Simulation summary

[PET-OMat-S (machine-learned potential)] Mn9 Ni2 Pt1 (P4/mmm) (remark: not the ground state): elastic stiffness constant C44 = 130.0 GPa, Poisson's ratio (Hill) = 0.232, longitudinal sound velocity v_l (polycrystalline) = 5.397 km s⁻¹, transverse sound velocity v_t of the polycrystalline aggregate = 3.187 km s⁻¹, θ_D from the mean sound velocity = 461.1 K
[PET-OMat-S (machine-learned potential)] Ge1 Ni2 Pt2 Si3 (Pm), uniaxial strain ε = -1.5% along [100]: atomic volume = 14.1 Å^3/atom
[HSE06@PBE] perovskite potassium magnesium fluoride, biaxial ε_∥ = +3%, (001) plane: calculated band gap = 9.18 eV
[GW (G0W0 from LDA)] Cu4OS (P-43m), -1% uniaxial strain along [111]: calculated band gap = 1.73 eV
[PBEsol] cubic barium stannate (Pm-3m), biaxial ε_∥ = -1.2%, (110) plane: calculated E_g (direct) = 1.347 eV [expt.: unstrained BaSnO3 (cubic perovskite, Pm-3m): smallest direct gap 3.57 eV (single crystal, 300 K, STEM-EELS)]
[LDA] Al4 C5 Hf1 Zr1 (R3m), under 6 GPa pressure: atomic volume = 11.3 Å^3/atom
[PBE] In2GaAlAs4 (P3m1) (remark: doubtful: it includes the strain energy of another functional's geometry): heat of formation = -0.29 eV atom⁻¹
[PBE] Al1 Ga2 In1 Sb4 (P1), P1 configuration, 80% heteroatomic pairs: relative energy E_rel (reference: Cm ordering) = -1.024 meV/atom
[GFN1-xTB (tight binding)] SnSi5 (P3m1) (remark: without LO-TO splitting): highest phonon wavenumber at q = 0 (without LO–TO splitting) = 467 cm-1
[PBEsol] zirconium disulfide, nanosheet, ε_biax = +1.5% in plane: electron affinity χ = 5.26 eV
[LDA] NiAs-type titanium monotelluride: heat of formation = -0.71 eV atom⁻¹
[PET-OMat-S+D3(BJ) (machine-learned potential)] gadolinia (P6/mmm): atomic volume = 19.5 Å^3/atom [expt.: Gd2O3 (Ia-3): volume 15.70 Å³/atom (diffraction)]
[PET-OMat-S (machine-learned potential)] As4 Cd1 Ge2 Sn1 (Cm): heat of formation = 0.15 eV atom⁻¹
[PBEsol] Mn3Co3Sn2 (P-4m2), -2.4% biaxial strain in the (001) plane, other dimensions held: mean nearest-neighbour distance = 2.571 Å, d_min(Sn–first shell) = 2.570 Å, distance from Sn to its farthest first-shell neighbor = 2.668 Å
[RPBE] Nb2WGe6 (C222): heat of formation = -0.11 eV atom⁻¹
[PBE] S2 Ta3 (Aem2), biaxial ε_∥ = +3%, (100) plane: E_strain = 21.22 meV/atom, ⟨σ_∥⟩ (tension positive) = 5.452 GPa
[PBE] Li1 O6 Rb1 Ta2 (R32), at the lattice parameters of KLiTa2O6: mean nearest-neighbour distance = 2.095 Å, ⟨d_NN⟩ (Rb site, 12-fold coordination) = 2.803 Å
[r2SCAN+D3(BJ)] antimony sulfide (C2/m), +3% (001) biaxial strain, out-of-plane dimension fixed: calculated E_g (direct) = 1.270 eV [expt.: unstrained Sb2S3 (Pnma): smallest direct gap 1.72 eV (single crystal, optical absorption)]
[PBE] AlB2-type holmium diboride, +2% (0001) biaxial strain, out-of-plane dimension fixed (remark: doubtful): average DOS within approximately ±0.2 eV of the Fermi level = 0.657 states/eV per atom, DOS spin polarization near E_F = -48.56 %
[SevenNet-0 (machine-learned potential)] HfPbCSn (P3m1): heat of formation = 0.72 eV atom⁻¹
[PET-OMAD-S (machine-learned potential)] Ge1 Pd2 Si1 (Pmc21): B_0 = 147 GPa
[MACE-MPA-0 (machine-learned potential)] Ag1 Al1 Cu2 (F-43m): heat of formation = -0.06 eV atom⁻¹
[PBE] C1 Nb1 P1 V1 (R3m) (remark: without LO-TO splitting): highest phonon wavenumber at q = 0 (without LO–TO splitting) = 618 cm-1
[PBEsol] Ir2Co5Ni (C2/m), +0.8% uniaxial strain along [100]: atomic volume = 11.5 Å^3/atom
[PBE] ZrO2 (P42/nmc): cell length a = 3.623 Å, cell length c = 5.280 Å, density ρ = 5.905 g/cm^3, mean nearest-neighbour distance = 2.080 Å [expt.: a = 3.596, c = 5.177 Å (diffraction), density 6.1 g/cm³ (tetragonal, theoretical density)]
[PET-OMat-S (machine-learned potential)] Ba2 In1 O6 P1 (P4/mmm): Hill shear modulus = 67.78 GPa, Hill Young's modulus E_H = 167.7 GPa, elastic stiffness constant C11 = 200.9 GPa, elastic stiffness constant C12 = 83.09 GPa, elastic stiffness constant C13 = 60.49 GPa, elastic stiffness constant C33 = 159.4 GPa
[PBEsol] Fe3 Li3 Se4 (Cm), biaxial ε_∥ = -4.5%, (001) plane: strain perpendicular to the (001) plane = 6.779 %
[PBE] CaMgAsBr (Pmm2), at 1 GPa (remark: doubtful): directionally averaged hole effective mass (harmonic mean) = 1.954 m_e
[PBE] C1 N1 Nb2 (Imma), ε = +1% along [100], all other strain components zero: mean nearest-neighbour distance = 2.198 Å, d_min(C–first shell) = 2.170 Å, distance from C to its farthest first-shell neighbor = 2.238 Å
[HSEsol] Ge1 Si1 (P3m1): calculated band gap = 0.85 eV [expt.: Si0.5Ge0.5 (alloy, amorphous): optical gap 1.43 eV (film, hydrogenated a-Si,Ge:H, about 50 at.% Ge, magnetron sputtered, Tauc plot)]
[MACE-MPA-0 (machine-learned potential)] Ag1 Fe5 Ni4 Pt2 (Pmm2) (remark: without LO-TO splitting): highest phonon wavenumber at q = 0 (without LO–TO splitting) = 242 cm-1
[PBEsol] InCuH2O2 (C2): ⟨d_NN⟩ (In site, 4-fold coordination) = 2.575 Å